DFT results

1. RhPt8Al2 (C2/m, no. 12): PET-OMat-S (machine-learned potential) lowest optical phonon at the zone centre (negative if imaginary) 63.42 cm⁻¹
2. TiMnPtAl (F-43m, no. 216): PBEsol lowest optical phonon at the zone centre (negative if imaginary) 224.9 cm⁻¹
3. Nb6Mo5Al(001) (Immm, no. 71), 20.3 Å thin film: r²SCAN+SOC density of states within about 0.2 eV of the Fermi level 0.722 states/eV per atom
4. ordered Hf0.75Ti0.25Te2, Se_Te (next to 3 Hf) in a sheet, on 1 of 24 sublattice sites: PET-MAD-S 1.6 (machine-learned potential) substitution energy -0.82 eV
5. MnCr2Se4 (Fd-3m, no. 227), neutral O_i, vs. pure elements, 28 atoms/cell: PBEsol defect formation energy -0.60 eV
6. HfZrSiGeO8 (I-4m2): SevenNet-0 (machine-learned potential) elastic Debye temperature 555.6 K
7. Mo2Se3Te (C2/m), sheet, 1 layer: rVV10 cleavage energy 0.46 J/m²
8. V3CrRh20 (Fmm2): r²SCAN+rVV10 theoretical band gap 0.00 eV
9. Ni7SiAl8 (Cmmm), middle pair: HSE03 (remark: doubtful: it includes the strain energy of another functional's geometry) interaction energy of the pair (negative for attraction) 0.335 eV
10. Ti2Ir5Rh (I4/mmm, no. 139): r²SCAN density of states within about 0.4 eV of the Fermi level 0.735 states/eV per atom, energy of mixing from TiIr3 and TiRh3 in the Pm-3m structure -2.504 meV/atom
11. ErMn2Ge2 (I4/mmm): PBEsol density of states within about 0.2 eV of the Fermi level 1.912 states/eV per atom, spin polarisation near the Fermi level -76.27 %, largest spin moment on one atom 2.494 μB [expt.: ordered moment 7.7 μB (for Er, 4.2 K, neutron powder diffraction)]
12. ordered Hg0.25Zn0.75S0.25Te0.75(11-20) (P3m1, no. 156), 8.5 Å thin film: r²SCAN surface energy 0.11 J/m²